rhombohedral K$_{2}$CaC$_{2}$O$_{6}$ (space group R$\bar{3}$m) by r2SCAN+D4 => volume per atom 13.5 A^3/atom; vs expt.: volume = 13.76 Å³/atom (diffraction)
Rb5Li6B11O22 (space group C2) by MS2 => lattice parameter a 11.658 Å, unit cell dimension b 7.096 Å, lattice constant c 13.777 Å, unit-cell angle β 107.41 degrees
monoclinic InSb$_{2}$S$_{4}$Cl (space group C2/m) by r2SCANh => calculated band gap 2.31 eV; vs expt.: band gap = 1.8 eV (UV-vis diffuse reflectance)
orthorhombic calcium metaniobate (space group Pbcn), on the r2SCAN structure by LAK => calculated band gap 4.33 eV
tetragonal RhTi (space group P4/mmm) by r2SCAN+rVV10 => compressional wave velocity v$_{p}$ 5.75 km s⁻¹, S-wave velocity V$_{S}$ 2.52 km s⁻¹, Debye temperature (Θ$_{D}$) 346 K; vs expt.: RhTi (phase not stated): Debye temperature = 383 K (calorimetric)
C15 Pt$_{2}$Ce by rVV10 => E$_{f}$ -0.99 eV per atom
dolerophanite (copper(II) oxysulfate) by MS2 => net magnetization 0.00 μ_B/atom; vs expt.: CuS0.5O2.5 (alloy, C2/m): saturation moment per atom = 0.0575 μB (along b, 1.5 K, neutron diffraction)
CrB (space group Cmcm) by HSE06+D3 => spin magnetic moment of Cr 1.16 Bohr magnetons
sigma-Ta2Al (space group P42/mnm) by rev-vdW-DF2 => volume per atom 16.9 A^3/atom
EuIn2As2 (space group P63/mmc) by r2SCAN+D4 => compressional wave velocity v$_{p}$ 3.86 km s⁻¹, S-wave velocity V$_{S}$ 2.24 km s⁻¹, Debye temperature (Θ$_{D}$) 245 K
monoclinic tungsten(IV) chloride (space group C2/m) by r2SCAN-L => spin magnetic moment of W 0.00 Bohr magnetons
cubic Al$_{2}$Fe$_{3}$Si$_{3}$O$_{12}$ (space group Ia$\bar{3}$d) by BEEF-vdW => lattice parameter a 11.675 Å; vs expt.: a = 11.526 Å (almandine)
tetragonal Pb$_{2}$CsBr$_{5}$ (space group I4/mcm) by DFT-HSE06 => second-order elastic constant C$_{33}$ 12.5 GPa, second-order elastic constant C$_{44}$ 6.3 GPa, second-order elastic constant C$_{66}$ 13.5 GPa
cubic Laves phase Zn$_{2}$Hf by BLYP => volume per atom 17.3 A^3/atom; vs expt.: volume = 16.34 Å³/atom (diffraction)
CrOCl (space group Pmmn) by r2SCAN+D3 => lattice parameter a 3.184 Å, unit cell dimension b 3.852 Å, lattice constant c 7.742 Å; vs expt.: a = 3.179 Å (on the paper's own axes)
α-BiB3O6 (space group C2) by B3LYP (remark: it relaxed far from the starting structure) => electronic part of the relative permittivity (ε$_{el}$) 3.04; vs expt.: electronic permittivity = 2.9 (monoclinic, single crystal, along b, 300 K, polarized IR reflectivity)
NdB4 (space group P4/mbm) by r2SCAN+D4 => volume per atom 10.7 A^3/atom; vs expt.: volume = 10.56 Å³/atom (diffraction)
BiNbO4 (space group Pnna), on the r2SCAN+D4 structure by DFT-r2SCAN (remark: of the electrons alone, at long wavelengths) => index of refraction (n) 2.36, double refraction 0.0862
monoclinic Na$_{6}$Si$_{3}$OS$_{8}$ (space group P2$_{1}$/c), on the r2SCAN structure by HSE06 with spin-orbit coupling => calculated E$_{g}$ (direct) 4.68 eV
Fe2Mo3O8 (space group P63mc) by BLYP => E$_{f}$ -1.77 eV per atom
spinel mercury chromium selenide by vdW-DF-cx => lattice parameter a 10.753 Å; vs expt.: a = 10.753 Å (spinel, 298 K)
D022 VPt3 (space group I4/mmm) by PBE0 => spin magnetic moment of V 1.78 Bohr magnetons, spin magnetic moment of Pt 0.29 Bohr magnetons; vs expt.: VPt3 (phase not stated): ordered moment = 1 μB (for V, 1.7 K, atomically ordered)
cubic dicesium tin hexaiodide (space group Fm$\bar{3}$m) by r2SCAN+rVV10 => E$_{f}$ -1.08 eV per atom
tetragonal tetraberyllium boride (space group P4/nmm) by BLYP => bulk modulus K 135 GPa; vs expt.: bulk modulus = 123 GPa (298 K, adiabatic)